{"formula": "wurtzite cadmium oxide", "case": "temperature: 300", "xc": "Boltzmann equation in r²SCAN", "mean lattice thermal conductivity in r2SCAN at 300 K [W/(m K)]": 13.83, "lattice thermal conductivity in its worst direction at 300 K by the Boltzmann equation in r2SCAN [W/(m K)]": 12.00, "ratio of the best direction's lattice thermal conductivity to the worst's at 300 K by the Boltzmann equation in r2SCAN": 1.46, "mean width of the phonons, as a share of their frequency, at 300 K by the Boltzmann equation in r2SCAN [%]": 1.44, "share of the lattice thermal conductivity that is tunnelling between modes at 300 K by the Boltzmann equation in r2SCAN [%]": 0.59}
{"formula": "LaAsO4", "sg": "I41/amd", "case": "temperature: 300", "xc": "Boltzmann equation in r²SCAN", "mean lattice thermal conductivity in r2SCAN at 300 K [W/(m K)]": 9.21, "lattice thermal conductivity in its worst direction at 300 K by the Boltzmann equation in r2SCAN [W/(m K)]": 7.99, "ratio of the best direction's lattice thermal conductivity to the worst's at 300 K by the Boltzmann equation in r2SCAN": 1.46, "mean width of the phonons, as a share of their frequency, at 300 K by the Boltzmann equation in r2SCAN [%]": 1.35, "share of the lattice thermal conductivity that is tunnelling between modes at 300 K by the Boltzmann equation in r2SCAN [%]": 3.33}
{"formula": "Co3Sn7", "sg": "Im-3m, #229", "case": "temperature: 300", "xc": "Boltzmann equation in r²SCAN", "remark": "without scattering by electrons; metallic, and in good metals electrons carry most of the heat; the lattice part leaves out scattering by electrons, so may be too high", "mean lattice thermal conductivity in r2SCAN at 300 K [W/(m K)]": 2.18, "lattice thermal conductivity in its worst direction at 300 K by the Boltzmann equation in r2SCAN [W/(m K)]": 2.18, "ratio of the best direction's lattice thermal conductivity to the worst's at 300 K by the Boltzmann equation in r2SCAN": 1.00}
{"formula": "MgCdSe2", "sg": "I-42d", "case": "temperature: 300", "xc": "Boltzmann equation in r²SCAN", "mean lattice thermal conductivity in r2SCAN at 300 K [W/(m K)]": 5.87, "lattice thermal conductivity in its worst direction at 300 K by the Boltzmann equation in r2SCAN [W/(m K)]": 5.79, "ratio of the best direction's lattice thermal conductivity to the worst's at 300 K by the Boltzmann equation in r2SCAN": 1.02, "mean width of the phonons, as a share of their frequency, at 300 K by the Boltzmann equation in r2SCAN [%]": 1.07, "share of the lattice thermal conductivity that is tunnelling between modes at 300 K by the Boltzmann equation in r2SCAN [%]": 1.90}
{"formula": "In5As3S3", "sg": "Cm", "case": "temperature: 300", "xc": "Boltzmann equation in r²SCAN", "mean lattice thermal conductivity in r2SCAN at 300 K [W/(m K)]": 6.9, "lattice thermal conductivity in its worst direction at 300 K by the Boltzmann equation in r2SCAN [W/(m K)]": 6.04, "ratio of the best direction's lattice thermal conductivity to the worst's at 300 K by the Boltzmann equation in r2SCAN": 1.24, "mean width of the phonons, as a share of their frequency, at 300 K by the Boltzmann equation in r2SCAN [%]": 1.26, "share of the lattice thermal conductivity that is tunnelling between modes at 300 K by the Boltzmann equation in r2SCAN [%]": 1.10}
{"formula": "orthorhombic LuGaO3", "case": "temperature: 300", "xc": "Boltzmann equation in r²SCAN", "mean lattice thermal conductivity in r2SCAN at 300 K [W/(m K)]": 6.29, "lattice thermal conductivity in its worst direction at 300 K by the Boltzmann equation in r2SCAN [W/(m K)]": 6.01, "ratio of the best direction's lattice thermal conductivity to the worst's at 300 K by the Boltzmann equation in r2SCAN": 1.10, "mean width of the phonons, as a share of their frequency, at 300 K by the Boltzmann equation in r2SCAN [%]": 2.33, "share of the lattice thermal conductivity that is tunnelling between modes at 300 K by the Boltzmann equation in r2SCAN [%]": 8.21}
{"formula": "ScAlCO", "sg": "R-3m, #166", "case": "temperature: 300", "xc": "Boltzmann equation in r²SCAN", "mean lattice thermal conductivity in r2SCAN at 300 K [W/(m K)]": 17.5, "lattice thermal conductivity in its worst direction at 300 K by the Boltzmann equation in r2SCAN [W/(m K)]": 16.21, "ratio of the best direction's lattice thermal conductivity to the worst's at 300 K by the Boltzmann equation in r2SCAN": 1.12, "mean width of the phonons, as a share of their frequency, at 300 K by the Boltzmann equation in r2SCAN [%]": 1.66, "share of the lattice thermal conductivity that is tunnelling between modes at 300 K by the Boltzmann equation in r2SCAN [%]": 1.71}
{"formula": "TiMoN2", "sg": "P63/mmc, #194", "case": "temperature: 300", "xc": "Boltzmann equation in r²SCAN", "remark": "without scattering by electrons; metallic, and in good metals electrons carry most of the heat; the lattice part leaves out scattering by electrons, so may be too high", "mean lattice thermal conductivity in r2SCAN at 300 K [W/(m K)]": 7.05, "lattice thermal conductivity in its worst direction at 300 K by the Boltzmann equation in r2SCAN [W/(m K)]": 5.57, "ratio of the best direction's lattice thermal conductivity to the worst's at 300 K by the Boltzmann equation in r2SCAN": 1.40}
{"formula": "chalcopyrite cadmium tin arsenide", "case": "temperature: 300", "xc": "Boltzmann equation in r²SCAN", "remark": "without scattering by electrons", "mean lattice thermal conductivity in r2SCAN at 300 K [W/(m K)]": 8.6, "lattice thermal conductivity in its worst direction at 300 K by the Boltzmann equation in r2SCAN [W/(m K)]": 8.55, "ratio of the best direction's lattice thermal conductivity to the worst's at 300 K by the Boltzmann equation in r2SCAN": 1.01, "experiment": "thermal conductivity = 4 W/(m K) (chalcopyrite, 300 K)"}
{"formula": "MgHgTe2", "sg": "I-42d, #122", "case": "temperature: 300", "xc": "Boltzmann equation in r²SCAN", "mean lattice thermal conductivity in r2SCAN at 300 K [W/(m K)]": 0.80, "lattice thermal conductivity in its worst direction at 300 K by the Boltzmann equation in r2SCAN [W/(m K)]": 0.79, "ratio of the best direction's lattice thermal conductivity to the worst's at 300 K by the Boltzmann equation in r2SCAN": 1.03, "mean width of the phonons, as a share of their frequency, at 300 K by the Boltzmann equation in r2SCAN [%]": 4.38, "share of the lattice thermal conductivity that is tunnelling between modes at 300 K by the Boltzmann equation in r2SCAN [%]": 9.73}
{"formula": "CdZnGe2P4", "sg": "P21212, #18", "case": "temperature: 300", "xc": "Boltzmann equation in r²SCAN", "mean lattice thermal conductivity in r2SCAN at 300 K [W/(m K)]": 15.0, "lattice thermal conductivity in its worst direction at 300 K by the Boltzmann equation in r2SCAN [W/(m K)]": 14.66, "ratio of the best direction's lattice thermal conductivity to the worst's at 300 K by the Boltzmann equation in r2SCAN": 1.06, "mean width of the phonons, as a share of their frequency, at 300 K by the Boltzmann equation in r2SCAN [%]": 0.68}
{"formula": "CdZn2S3", "sg": "Cmc21, #36", "case": "temperature: 300", "xc": "Boltzmann equation in r²SCAN", "mean lattice thermal conductivity in r2SCAN at 300 K [W/(m K)]": 11.4, "lattice thermal conductivity in its worst direction at 300 K by the Boltzmann equation in r2SCAN [W/(m K)]": 11.24, "ratio of the best direction's lattice thermal conductivity to the worst's at 300 K by the Boltzmann equation in r2SCAN": 1.05, "mean width of the phonons, as a share of their frequency, at 300 K by the Boltzmann equation in r2SCAN [%]": 1.30, "share of the lattice thermal conductivity that is tunnelling between modes at 300 K by the Boltzmann equation in r2SCAN [%]": 1.00}
{"formula": "WOI2Br", "sg": "P42/mnm, #136", "case": "temperature: 300", "xc": "Boltzmann equation in r²SCAN+rVV10", "remark": "relaxed again to an a axis 7% shorter than its try's", "mean lattice thermal conductivity in r2SCAN at 300 K [W/(m K)]": 6.87, "lattice thermal conductivity in its worst direction at 300 K by the Boltzmann equation in r2SCAN [W/(m K)]": 0.49, "ratio of the best direction's lattice thermal conductivity to the worst's at 300 K by the Boltzmann equation in r2SCAN": 39.99, "mean width of the phonons, as a share of their frequency, at 300 K by the Boltzmann equation in r2SCAN [%]": 1.27, "share of the lattice thermal conductivity that is tunnelling between modes at 300 K by the Boltzmann equation in r2SCAN [%]": 0.63}
{"formula": "InGeSe3", "sg": "R-3, #148", "case": "temperature: 300", "xc": "Boltzmann equation in r²SCAN+rVV10", "mean lattice thermal conductivity in r2SCAN at 300 K [W/(m K)]": 3.52, "lattice thermal conductivity in its worst direction at 300 K by the Boltzmann equation in r2SCAN [W/(m K)]": 1.20, "ratio of the best direction's lattice thermal conductivity to the worst's at 300 K by the Boltzmann equation in r2SCAN": 3.91, "mean width of the phonons, as a share of their frequency, at 300 K by the Boltzmann equation in r2SCAN [%]": 1.84, "share of the lattice thermal conductivity that is tunnelling between modes at 300 K by the Boltzmann equation in r2SCAN [%]": 3.32}
{"formula": "cadmium telluride (CdTe)", "case": "temperature: 300", "xc": "Boltzmann equation in r²SCAN", "mean lattice thermal conductivity in r2SCAN at 300 K [W/(m K)]": 6.18, "lattice thermal conductivity in its worst direction at 300 K by the Boltzmann equation in r2SCAN [W/(m K)]": 6.18, "ratio of the best direction's lattice thermal conductivity to the worst's at 300 K by the Boltzmann equation in r2SCAN": 1.00, "mean width of the phonons, as a share of their frequency, at 300 K by the Boltzmann equation in r2SCAN [%]": 2.70, "share of the lattice thermal conductivity that is tunnelling between modes at 300 K by the Boltzmann equation in r2SCAN [%]": 1.77, "experiment": "thermal conductivity = 5.85 W/(m K) (sphalerite, 300 K)"}
{"formula": "MgCdZn2O4", "sg": "Pmn21, #31", "case": "temperature: 300", "xc": "Boltzmann equation in r²SCAN", "mean lattice thermal conductivity in r2SCAN at 300 K [W/(m K)]": 11.3, "lattice thermal conductivity in its worst direction at 300 K by the Boltzmann equation in r2SCAN [W/(m K)]": 9.09, "ratio of the best direction's lattice thermal conductivity to the worst's at 300 K by the Boltzmann equation in r2SCAN": 1.43, "mean width of the phonons, as a share of their frequency, at 300 K by the Boltzmann equation in r2SCAN [%]": 1.10, "share of the lattice thermal conductivity that is tunnelling between modes at 300 K by the Boltzmann equation in r2SCAN [%]": 2.00}
{"formula": "EuGd3S4", "sg": "R-3m, #166", "case": "temperature: 300", "xc": "Boltzmann equation in r²SCAN", "remark": "without scattering by electrons or spins; metallic, and in good metals electrons carry most of the heat; the lattice part leaves out scattering by electrons, so may be too high", "mean lattice thermal conductivity in r2SCAN at 300 K [W/(m K)]": 60.34, "lattice thermal conductivity in its worst direction at 300 K by the Boltzmann equation in r2SCAN [W/(m K)]": 59.41, "ratio of the best direction's lattice thermal conductivity to the worst's at 300 K by the Boltzmann equation in r2SCAN": 1.02}
{"formula": "LiGe3SbTe5", "sg": "Cm, #8", "case": "temperature: 300", "xc": "Boltzmann equation in r²SCAN", "mean lattice thermal conductivity in r2SCAN at 300 K [W/(m K)]": 0.739, "lattice thermal conductivity in its worst direction at 300 K by the Boltzmann equation in r2SCAN [W/(m K)]": 0.42, "ratio of the best direction's lattice thermal conductivity to the worst's at 300 K by the Boltzmann equation in r2SCAN": 2.38, "mean width of the phonons, as a share of their frequency, at 300 K by the Boltzmann equation in r2SCAN [%]": 7.32, "share of the lattice thermal conductivity that is tunnelling between modes at 300 K by the Boltzmann equation in r2SCAN [%]": 29.46}
{"formula": "copper germanium sulfide (Cu2GeS3)", "sg": "Cmc21, #36", "case": "temperature: 300", "xc": "Boltzmann equation in r²SCAN", "mean lattice thermal conductivity in r2SCAN at 300 K [W/(m K)]": 6.57, "lattice thermal conductivity in its worst direction at 300 K by the Boltzmann equation in r2SCAN [W/(m K)]": 6.46, "ratio of the best direction's lattice thermal conductivity to the worst's at 300 K by the Boltzmann equation in r2SCAN": 1.04, "mean width of the phonons, as a share of their frequency, at 300 K by the Boltzmann equation in r2SCAN [%]": 3.42, "share of the lattice thermal conductivity that is tunnelling between modes at 300 K by the Boltzmann equation in r2SCAN [%]": 2.07, "experiment": "Cu2GeS3 (high-temperature modification, F-43m): thermal conductivity = 1.2 W/(m K) (sample with excess chalcogen)"}
{"formula": "Mg3Ga2Se6", "sg": "C2, #5", "case": "temperature: 300", "xc": "Boltzmann equation in r²SCAN", "mean lattice thermal conductivity in r2SCAN at 300 K [W/(m K)]": 6.54, "lattice thermal conductivity in its worst direction at 300 K by the Boltzmann equation in r2SCAN [W/(m K)]": 5.64, "ratio of the best direction's lattice thermal conductivity to the worst's at 300 K by the Boltzmann equation in r2SCAN": 1.35, "mean width of the phonons, as a share of their frequency, in r2SCAN at 300 K [%]": 0.8, "share of the lattice thermal conductivity that is tunnelling between modes at 300 K by the Boltzmann equation in r2SCAN [%]": 1.32}
{"formula": "MgZn2Se3", "sg": "Imm2, #44", "case": "temperature: 300", "xc": "Boltzmann equation in r²SCAN", "mean lattice thermal conductivity in r2SCAN at 300 K [W/(m K)]": 13.59, "lattice thermal conductivity in its worst direction at 300 K by the Boltzmann equation in r2SCAN [W/(m K)]": 13.02, "ratio of the best direction's lattice thermal conductivity to the worst's at 300 K by the Boltzmann equation in r2SCAN": 1.12, "mean width of the phonons, as a share of their frequency, at 300 K by the Boltzmann equation in r2SCAN [%]": 0.85, "share of the lattice thermal conductivity that is tunnelling between modes at 300 K by the Boltzmann equation in r2SCAN [%]": 0.67, "experiment": "MgZn2Se3 (alloy, P63mc): thermal conductivity = 2.287 W/(m K) (295 K, photopyroelectric calorimetry)"}
{"formula": "CaNb2O4", "sg": "Pbcn, #60", "case": "temperature: 300", "xc": "Boltzmann equation in r²SCAN", "mean lattice thermal conductivity in r2SCAN at 300 K [W/(m K)]": 15.12, "lattice thermal conductivity in its worst direction at 300 K by the Boltzmann equation in r2SCAN [W/(m K)]": 4.49, "ratio of the best direction's lattice thermal conductivity to the worst's at 300 K by the Boltzmann equation in r2SCAN": 4.90, "mean width of the phonons, as a share of their frequency, at 300 K by the Boltzmann equation in r2SCAN [%]": 0.66, "share of the lattice thermal conductivity that is tunnelling between modes at 300 K by the Boltzmann equation in r2SCAN [%]": 2.25}
{"formula": "CdZn3Se4", "sg": "I-42m, #121", "case": "temperature: 300", "xc": "Boltzmann equation in r²SCAN", "mean lattice thermal conductivity in r2SCAN at 300 K [W/(m K)]": 8.2, "lattice thermal conductivity in its worst direction at 300 K by the Boltzmann equation in r2SCAN [W/(m K)]": 7.94, "ratio of the best direction's lattice thermal conductivity to the worst's at 300 K by the Boltzmann equation in r2SCAN": 1.05, "mean width of the phonons, as a share of their frequency, at 300 K by the Boltzmann equation in r2SCAN [%]": 1.31, "share of the lattice thermal conductivity that is tunnelling between modes at 300 K by the Boltzmann equation in r2SCAN [%]": 1.67}
{"formula": "Mg4ZnO5", "sg": "I4/m", "case": "temperature: 300", "xc": "Boltzmann equation in r²SCAN", "mean lattice thermal conductivity in r2SCAN at 300 K [W/(m K)]": 18.7, "lattice thermal conductivity in its worst direction at 300 K by the Boltzmann equation in r2SCAN [W/(m K)]": 18.69, "ratio of the best direction's lattice thermal conductivity to the worst's at 300 K by the Boltzmann equation in r2SCAN": 1.00, "mean width of the phonons, as a share of their frequency, at 300 K by the Boltzmann equation in r2SCAN [%]": 1.40, "share of the lattice thermal conductivity that is tunnelling between modes at 300 K by the Boltzmann equation in r2SCAN [%]": 4.00}
{"formula": "SrTiTeO6", "sg": "P312, #149", "case": "temperature: 300", "xc": "Boltzmann equation in r²SCAN", "mean lattice thermal conductivity in r2SCAN at 300 K [W/(m K)]": 6.17, "lattice thermal conductivity in its worst direction at 300 K by the Boltzmann equation in r2SCAN [W/(m K)]": 4.18, "ratio of the best direction's lattice thermal conductivity to the worst's at 300 K by the Boltzmann equation in r2SCAN": 1.71, "mean width of the phonons, as a share of their frequency, at 300 K by the Boltzmann equation in r2SCAN [%]": 1.70, "share of the lattice thermal conductivity that is tunnelling between modes at 300 K by the Boltzmann equation in r2SCAN [%]": 3.00}
{"formula": "CdAsP", "sg": "Pna21", "case": "temperature: 300", "xc": "Boltzmann equation in r²SCAN", "mean lattice thermal conductivity in r2SCAN at 300 K [W/(m K)]": 6.98, "lattice thermal conductivity in its worst direction at 300 K by the Boltzmann equation in r2SCAN [W/(m K)]": 6.61, "ratio of the best direction's lattice thermal conductivity to the worst's at 300 K by the Boltzmann equation in r2SCAN": 1.13, "mean width of the phonons, as a share of their frequency, at 300 K by the Boltzmann equation in r2SCAN [%]": 1.04, "share of the lattice thermal conductivity that is tunnelling between modes at 300 K by the Boltzmann equation in r2SCAN [%]": 0.76}
{"formula": "Sr3Hf2O7", "sg": "Cmc21", "case": "temperature: 300", "xc": "Boltzmann equation in r²SCAN", "mean lattice thermal conductivity in r2SCAN at 300 K [W/(m K)]": 2.5, "lattice thermal conductivity in its worst direction at 300 K by the Boltzmann equation in r2SCAN [W/(m K)]": 2.16, "ratio of the best direction's lattice thermal conductivity to the worst's at 300 K by the Boltzmann equation in r2SCAN": 1.28, "mean width of the phonons, as a share of their frequency, at 300 K by the Boltzmann equation in r2SCAN [%]": 4.10, "share of the lattice thermal conductivity that is tunnelling between modes at 300 K by the Boltzmann equation in r2SCAN [%]": 26.00}
{"formula": "Mg2ZnO3", "sg": "Immm", "case": "temperature: 300", "xc": "Boltzmann equation in r²SCAN", "mean lattice thermal conductivity in r2SCAN at 300 K [W/(m K)]": 17.35, "lattice thermal conductivity in its worst direction at 300 K by the Boltzmann equation in r2SCAN [W/(m K)]": 15.81, "mean width of the phonons, as a share of their frequency, in r2SCAN at 300 K [%]": 1.9, "share of the lattice thermal conductivity that is tunnelling between modes at 300 K by the Boltzmann equation in r2SCAN [%]": 3.06}
{"formula": "magnesium hafnate (MgHfO3)", "sg": "R-3, #148", "case": "temperature: 300", "xc": "Boltzmann equation in r²SCAN", "mean lattice thermal conductivity in r2SCAN at 300 K [W/(m K)]": 9.41, "lattice thermal conductivity in its worst direction at 300 K by the Boltzmann equation in r2SCAN [W/(m K)]": 9.35, "ratio of the best direction's lattice thermal conductivity to the worst's at 300 K by the Boltzmann equation in r2SCAN": 1.02, "mean width of the phonons, as a share of their frequency, at 300 K by the Boltzmann equation in r2SCAN [%]": 1.74, "share of the lattice thermal conductivity that is tunnelling between modes at 300 K by the Boltzmann equation in r2SCAN [%]": 3.32}
{"formula": "Li2ZnMnF6", "sg": "R3, #146", "case": "temperature: 300", "xc": "Boltzmann equation in r²SCAN", "remark": "without scattering by spins", "mean lattice thermal conductivity in r2SCAN at 300 K [W/(m K)]": 2.72, "lattice thermal conductivity in its worst direction at 300 K by the Boltzmann equation in r2SCAN [W/(m K)]": 2.69, "ratio of the best direction's lattice thermal conductivity to the worst's at 300 K by the Boltzmann equation in r2SCAN": 1.03}
{"formula": "ZnBeO2", "sg": "Pna21, #33", "case": "temperature: 300", "xc": "Boltzmann equation in r²SCAN", "mean lattice thermal conductivity in r2SCAN at 300 K [W/(m K)]": 22.97, "lattice thermal conductivity in its worst direction at 300 K by the Boltzmann equation in r2SCAN [W/(m K)]": 20.74, "ratio of the best direction's lattice thermal conductivity to the worst's at 300 K by the Boltzmann equation in r2SCAN": 1.17, "mean width of the phonons, as a share of their frequency, at 300 K by the Boltzmann equation in r2SCAN [%]": 0.91, "share of the lattice thermal conductivity that is tunnelling between modes at 300 K by the Boltzmann equation in r2SCAN [%]": 1.62}
{"formula": "Sc2GeTe4", "sg": "C2/m", "case": "temperature: 300", "xc": "Boltzmann equation in r²SCAN", "mean lattice thermal conductivity in r2SCAN at 300 K [W/(m K)]": 0.96, "lattice thermal conductivity in its worst direction at 300 K by the Boltzmann equation in r2SCAN [W/(m K)]": 0.68, "ratio of the best direction's lattice thermal conductivity to the worst's at 300 K by the Boltzmann equation in r2SCAN": 1.87, "mean width of the phonons, as a share of their frequency, at 300 K by the Boltzmann equation in r2SCAN [%]": 7.32, "share of the lattice thermal conductivity that is tunnelling between modes at 300 K by the Boltzmann equation in r2SCAN [%]": 21.37}